Calculated properties

[PBEsol] SnZnY2N4 (Pm): unit cell dimension a = 4.718 Å, cell parameter along the b axis = 3.732 Å, length of lattice vector c = 7.051 Å, calculated density = 5.590 g/cm³, average distance from each atom to its closest neighbor = 2.132 Å, average distance from Sn to its 5 nearest neighbors = 2.210 Å
[r²SCAN] TaCa3O6 (R-3): unit cell dimension a = 9.476 Å, length of lattice vector c = 11.06 Å
[r²SCAN] Ti2CoGe2 (P4/mbm): unit cell dimension a = 6.082 Å, length of lattice vector c = 3.941 Å, calculated density = 6.832 g/cm³, average distance from each atom to its closest neighbor = 2.426 Å, shortest interatomic contact = 2.333 Å
[PBEsol] Ti3Co2Cu (P4/mmm): unit cell dimension a = 2.952 Å, length of lattice vector c = 8.990 Å, calculated density = 6.889 g/cm³, average distance from each atom to its closest neighbor = 2.555 Å, shortest interatomic contact = 2.541 Å
[r²SCAN] Heusler GaNi2Zr: unit cell dimension a = 6.063 Å, calculated density = 8.296 g/cm³, average distance from each atom to its closest neighbor = 2.625 Å, shortest interatomic contact = 2.625 Å; vs experiment: a = 6.103 Å (diffraction)
[r²SCAN] Zn8SSeTe6 (Pmm2): unit cell dimension a = 8.457 Å, cell parameter along the b axis = 8.464 Å, length of lattice vector c = 5.939 Å
[PBEsol] AlCo2Ti, (100) film, approximately 9 Å thick, indexed in the unit cell of the ordered structure: unit cell dimension a = 3.780 Å, cell parameter along the b axis = 8.229 Å, average distance from each atom to its closest neighbor = 2.401 Å, thickness excluding van der Waals radii = 7.924 Å
[r²SCAN] In5Ga2Sn4 (C2/m): unit cell dimension a = 20.04 Å, cell parameter along the b axis = 3.198 Å, length of lattice vector c = 9.029 Å
[r²SCAN] Nb3ZrC2N2 (P4/mmm), Zr-site Hf (Hf(Zr)), 1-in-4 replacement: unit cell dimension a = 3.167 Å, length of lattice vector c = 9.026 Å, average bond length at the dopant site (6 nearest neighbors) = 2.230 Å, volumetric strain based on volume per atom = -0.293 %
[r²SCAN] Sc2N (I4_1/amd): unit cell dimension a = 4.465 Å, length of lattice vector c = 9.678 Å, calculated density = 3.577 g/cm³, average distance from each atom to its closest neighbor = 2.240 Å, shortest interatomic contact = 2.240 Å
[r²SCAN] A15 Mo3Si (Pm-3n), Cr substituting for Si, 1 in 8: unit cell dimension a = 4.893 Å, average bond length at the dopant site (12 nearest neighbors) = 2.752 Å, volumetric strain based on volume per atom = 0.525 %
[PBEsol] AlZrMg14 (Amm2), Mg-site Cd (Cd(Mg)) (site 7 of 7), 1.79% Cd substitution: unit cell dimension a = 10.11 Å, cell parameter along the b axis = 6.153 Å, length of lattice vector c = 11.16 Å, average bond length at the dopant site (12 nearest neighbors) = 3.111 Å, volumetric strain based on volume per atom = -0.370 %
[r²SCAN] KH3O2 (P21/c), Ba substituting for K, 1 in 8: unit cell dimension a = 5.901 Å, cell parameter along the b axis = 5.928 Å, length of lattice vector c = 7.903 Å, average bond length at the dopant site (18 nearest neighbors) = 2.942 Å, volumetric strain based on volume per atom = 5.942 %
[r²SCAN] Ga3Sc4Si (Pmm2), Si-site Ge (Ge(Si)), 1-in-4 replacement: unit cell dimension a = 3.815 Å, cell parameter along the b axis = 4.045 Å, length of lattice vector c = 10.12 Å, average bond length at the dopant site (9 nearest neighbors) = 2.812 Å, volumetric strain based on volume per atom = 0.286 %
[r²SCAN] GaSe, sheet: unit cell dimension a = 3.767 Å, thickness excluding van der Waals radii = 4.754 Å
[r²SCAN] RbCdCO3F (P-6c2), Na substituting for Rb, 1 in 6: unit cell dimension a = 5.192 Å, length of lattice vector c = 9.011 Å, average bond length at the dopant site (9 nearest neighbors) = 2.856 Å, volumetric strain based on volume per atom = -2.241 %
[HSE06+D3] ZnPbTe2 (P3m1): unit cell dimension a = 4.349 Å, length of lattice vector c = 17.12 Å, calculated density = 6.248 g/cm³, average distance from each atom to its closest neighbor = 2.775 Å, mean interlayer spacing ⟨d⟩ = 8.561 Å
[r²SCAN] scheelite ZrGeO4, Zr-site Ga (Ga(Zr)), 1-in-8 replacement: unit cell dimension a = 4.848 Å, length of lattice vector c = 10.64 Å, average bond length at the dopant site (8 nearest neighbors) = 2.182 Å, volumetric strain based on volume per atom = -0.585 %
[r²SCAN] Y9In3O2 (P-3m1): unit cell dimension a = 6.806 Å, length of lattice vector c = 8.372 Å
[PBEsol] AuSb2S2, Sb-site Te (Te(Sb)) (5-fold site) in a sheet, 1-in-8 replacement: unit cell dimension a = 3.758 Å, cell parameter along the b axis = 7.429 Å, thickness excluding van der Waals radii = 7.229 Å, average bond length at the dopant site (5 nearest neighbors) = 2.702 Å, areal strain based on area per atom = 4.494 %
[PBEsol] CuAg8, (100) film, around 9 Å thick, {731} surface in the parent cubic setting: unit cell dimension a = 4.925 Å, cell parameter along the b axis = 6.313 Å, average distance from each atom to its closest neighbor = 2.725 Å, thickness excluding van der Waals radii = 8.529 Å
[PBEsol] fergusonite NbLaO4 (C2/c): unit cell dimension a = 7.246 Å, cell parameter along the b axis = 11.42 Å, length of lattice vector c = 5.156 Å; vs experiment: a = 7.358, b = 11.538, c = 5.213 Å (single crystal, single-crystal X-ray diffraction, on the paper's own axes)
[PBEsol] calcite-type FeBO3 (R-3c): unit cell dimension a = 4.612 Å, length of lattice vector c = 14.32 Å; vs experiment: a = 4.628, c = 14.488 Å (calcite type, 298 K, X-ray powder diffraction)
[r²SCAN] Ni8ScLa3 (Cm): unit cell dimension a = 8.802 Å, cell parameter along the b axis = 5.082 Å, length of lattice vector c = 8.852 Å